At the PBE+D3(BJ) level, niobium tungsten sulfide (NbW3S8) (space group P-6m2) (-3% (0001) biaxial strain) shows a cell length a of 3.092 Å, a unit-cell edge length c of 24.30 Å, a density of 7.432 g/cm^3, a mean NN distance of 2.402 Å, a smallest first-neighbour distance of niobium of 2.425 Å and a longest center-to-vertex distance in the Nb coordination polyhedron of 2.425 Å.

According to rev-vdW-DF2, W2O3S3 (space group Cmm2) (at 4 GPa) has a cell length a of 7.282 Å, a cell parameter along the b axis of 9.157 Å, a unit-cell edge length c of 4.730 Å, a density of 5.390 g/cm^3, a mean NN distance of 1.986 Å and a smallest first-neighbour distance of oxygen of 1.731 Å.

According to r2SCAN, rubidium niobium oxide (Rb3NbO8) (space group I-42m) has a cell length a of 7.100 Å, a unit-cell edge length c of 7.963 Å, a density of 3.949 g/cm^3, a mean NN distance of 1.871 Å, a smallest first-neighbour distance of oxygen of 1.497 Å and a longest center-to-vertex distance in the O coordination polyhedron of 1.497 Å. Experimentally, Rb3NbO8 (I-42m) has a = 7.061, c = 8.063 Å (single crystal, single-crystal X-ray diffraction).

At the PBEsol level, PtNiGeSi (space group Pm) shows a cell length a of 5.449 Å, a cell parameter along the b axis of 3.490 Å, a unit-cell edge length c of 5.867 Å, a density of 10.55 g/cm^3, a mean NN distance of 2.353 Å and a β (conventional cell) of 90.44 degrees.

At the PBE level, copper indium diselenide (CuInSe2) (space group P-4m2) (+3% axial strain in the [001] direction) shows a cell length a of 4.129 Å, a unit-cell edge length c of 6.009 Å, a density of 5.452 g/cm^3, a mean NN distance of 2.505 Å, a smallest first-neighbour distance of copper of 2.453 Å and a longest center-to-vertex distance in the Cu coordination polyhedron of 2.453 Å. As measured, unstrained CuInSe2 (chalcopyrite, I-42d) has a density of 5.77 g/cm³.

According to PBE+U, KBa2Co3O6 (space group Fmm2) has a cell length a of 11.28 Å, a cell parameter along the b axis of 15.05 Å and a unit-cell edge length c of 8.917 Å.

At the PBE+D3(BJ) level, WMoS3Te (space group P3m1) (-4.5% biaxial strain in the (0001) plane) shows a cell length a of 3.086 Å, a unit-cell edge length c of 12.65 Å, a density of 8.009 g/cm^3, a mean NN distance of 2.436 Å, a smallest first-neighbour distance of tellurium of 2.697 Å and a longest center-to-vertex distance in the Te coordination polyhedron of 2.697 Å.

At the r2SCAN level, PtBi2 (space group P31m) shows a cell length a of 6.624 Å, a unit-cell edge length c of 6.345 Å, a density of 12.67 g/cm^3, a mean NN distance of 2.784 Å and a smallest separation between any platinum atom and another atom of 2.740 Å. When it is measured, a = 6.571, c = 6.171 Å (trigonal layered, noncentrosymmetric P31m, single crystal, single-crystal X-ray diffraction). When PtBi2 (pyrite, Pa-3) is measured, the density is 13.526 g/cm³ (298 K).

At the PBEsol level, hafnium titanium nitride (HfTiN) (space group Cmmm) (-2% (100) biaxial strain) shows a cell length a of 7.033 Å, a cell parameter along the b axis of 7.357 Å, a unit-cell edge length c of 3.064 Å, a density of 10.07 g/cm^3, a mean NN distance of 2.107 Å and a smallest first-neighbour distance of nitrogen of 2.079 Å.

At the PBEsol level, zirconium chromium nitride (ZrCrN2) (space group P4/mmm) (+2.25% (001) biaxial strain) shows a cell length a of 3.176 Å, a unit-cell edge length c of 4.317 Å, a density of 6.529 g/cm^3, a mean NN distance of 2.158 Å, a smallest first-neighbour distance of nitrogen of 2.158 Å and a longest center-to-vertex distance in the N coordination polyhedron of 2.246 Å.

According to PBEsol, tin iron germanide (SnFeGe) (space group Ima2) (treated as non-magnetic) has a cell length a of 5.173 Å, a cell parameter along the b axis of 6.052 Å, a unit-cell edge length c of 6.025 Å, a density of 8.705 g/cm^3 and a mean NN distance of 2.573 Å.

According to PBEsol, FeRu (space group P4/nmm) (-1.5% biaxial strain in the (001) plane) has a cell length a of 2.657 Å, a unit-cell edge length c of 13.59 Å, a density of 10.87 g/cm^3, a mean NN distance of 2.495 Å, a smallest first-neighbour distance of iron of 2.395 Å and a longest center-to-vertex distance in the Fe coordination polyhedron of 3.197 Å.